Q: What does r²SCAN+U give for CaFeSn<sub>2</sub>O<sub>6</sub> [P4<sub>2</sub>/nmc] (temperature: 300 K)?
A: The lattice thermal conductivity κ<sub>L</sub> is 4.6 W/(m·K), the isotope-pure lattice thermal conductivity (LTC) is 4.7 W/(m·K), the κ<sub>L</sub> at 100 nm grain size is 3.3 W/(m·K), the thermal diffusivity of the lattice is 1.7 mm²/s, the volumetric specific heat at constant volume is 2.75 MJ/(m³ K) and the heat-capacity-weighted anharmonic linewidth-to-frequency ratio in percent is 2.4.

Task: estimate the r2SCAN result for SrPdVO<sub>5</sub> [P-1] (temperature: 600 K).
Answer: lattice thermal conductivity κ<sub>L</sub> 2.3 W/(m·K), isotope-pure lattice thermal conductivity (LTC) 2.4 W/(m·K), κ<sub>L</sub> at 100 nm grain size 2.1 W/(m·K), thermal diffusivity of the lattice 0.83 mm²/s, volumetric specific heat at constant volume 2.82 MJ/(m³ K) and heat-capacity-weighted anharmonic linewidth-to-frequency ratio in percent 5.4

Q: What does r²SCAN+U give for Mn2CrTaO6 [R3] (at 600 K)?
A: The phonon thermal conductivity along the a axis is 2.9 W/(m·K), the b-axis lattice thermal conductivity is 2.9 W/(m·K) and the lattice thermal conductivity κ<sub>l</sub> in the c direction is 3.0 W/(m·K).

Q: What does r2SCAN give for CeAgGe [P6<sub>3</sub>mc] (temperature: 300 K)?
A: The lattice thermal conductivity κ<sub>L</sub> is 2.9 W/(m·K), the isotope-pure lattice thermal conductivity (LTC) is 3.0 W/(m·K), the κ<sub>L</sub> at 100 nm grain size is 1.9 W/(m·K), the thermal diffusivity of the lattice is 1.7 mm²/s, the volumetric specific heat at constant volume is 1.74 MJ/(m³ K) and the heat-capacity-weighted anharmonic linewidth-to-frequency ratio in percent is 1.7.

Q: What does r2SCAN give for Cu3NbSeS3 [R3m] (at 300 K)?
A: The lattice thermal conductivity κ<sub>L</sub> is 4.7 W/(m·K), the isotope-pure lattice thermal conductivity (LTC) is 4.8 W/(m·K), the κ<sub>L</sub> at 100 nm grain size is 2.6 W/(m·K), the thermal diffusivity of the lattice is 2.6 mm²/s, the volumetric specific heat at constant volume is 1.79 MJ/(m³ K) and the heat-capacity-weighted anharmonic linewidth-to-frequency ratio in percent is 2.3.

Task: estimate the r2SCAN result for AlO(OH) [Pmn21] (at 300 K).
Answer: phonon thermal conductivity along the a axis 40 W/(m·K), b-axis lattice thermal conductivity 22 W/(m·K) and lattice thermal conductivity κ<sub>l</sub> in the c direction 25 W/(m·K)
In experiments on it, the thermal conductivity is 10.9 W/(m K) (polycrystal, 295 K, time-domain thermoreflectance).

Task: estimate the r2SCAN result for tetragonal lanthanum oxychloride [P4/nmm] (temperature: 600 K).
Answer: phonon thermal conductivity along the a axis 3.4 W/(m·K), b-axis lattice thermal conductivity 3.4 W/(m·K) and lattice thermal conductivity κ<sub>l</sub> in the c direction 1.1 W/(m·K)

Q: What does r²SCAN+U give for BaMnO<sub>2</sub>Br [Cmcm] (temperature: 600 K)?
A: The lattice thermal conductivity κ<sub>L</sub> is 2.4 W/(m·K), the isotope-pure lattice thermal conductivity (LTC) is 2.4 W/(m·K), the κ<sub>L</sub> at 100 nm grain size is 2.2 W/(m·K), the thermal diffusivity of the lattice is 1.3 mm²/s, the volumetric specific heat at constant volume is 1.78 MJ/(m³ K) and the heat-capacity-weighted anharmonic linewidth-to-frequency ratio in percent is 4.1.

Q: What does r²SCAN+rVV10 give for Ba<sub>2</sub>GeSe<sub>4</sub> [Ama2] (temperature: 300 K)?
A: The lattice thermal conductivity κ<sub>L</sub> is 0.53 W/(m·K), the isotope-pure lattice thermal conductivity (LTC) is 0.55 W/(m·K), the κ<sub>L</sub> at 100 nm grain size is 0.45 W/(m·K), the thermal diffusivity of the lattice is 0.43 mm²/s, the volumetric specific heat at constant volume is 1.24 MJ/(m³ K) and the heat-capacity-weighted anharmonic linewidth-to-frequency ratio in percent is 3.3.

Q: What does r²SCAN+rVV10 give for samarium(III) bromide [Cmcm] (temperature: 300 K)?
A: The lattice thermal conductivity κ<sub>L</sub> is 2.1 W/(m·K), the isotope-pure lattice thermal conductivity (LTC) is 2.1 W/(m·K), the κ<sub>L</sub> at 100 nm grain size is 1.6 W/(m·K), the thermal diffusivity of the lattice is 1.5 mm²/s, the volumetric specific heat at constant volume is 1.38 MJ/(m³ K) and the heat-capacity-weighted anharmonic linewidth-to-frequency ratio in percent is 2.4.

Task: estimate the r2SCAN result for La<sub>2</sub>YInO<sub>6</sub> [P2<sub>1</sub>/c] (temperature: 300 K).
Answer: phonon thermal conductivity along the a axis 2.7 W/(m·K), b-axis lattice thermal conductivity 2.8 W/(m·K) and lattice thermal conductivity κ<sub>l</sub> in the c direction 2.6 W/(m·K)

Q: What does r2SCAN give for Mg<sub>3</sub>Ti<sub>2</sub>O<sub>7</sub> [Cmc2<sub>1</sub>] (temperature: 300 K)?
A: The lattice thermal conductivity κ<sub>L</sub> is 3.8 W/(m·K), the isotope-pure lattice thermal conductivity (LTC) is 3.8 W/(m·K), the κ<sub>L</sub> at 100 nm grain size is 3.1 W/(m·K), the thermal diffusivity of the lattice is 1.2 mm²/s, the volumetric specific heat at constant volume is 3.07 MJ/(m³ K) and the heat-capacity-weighted anharmonic linewidth-to-frequency ratio in percent is 3.2.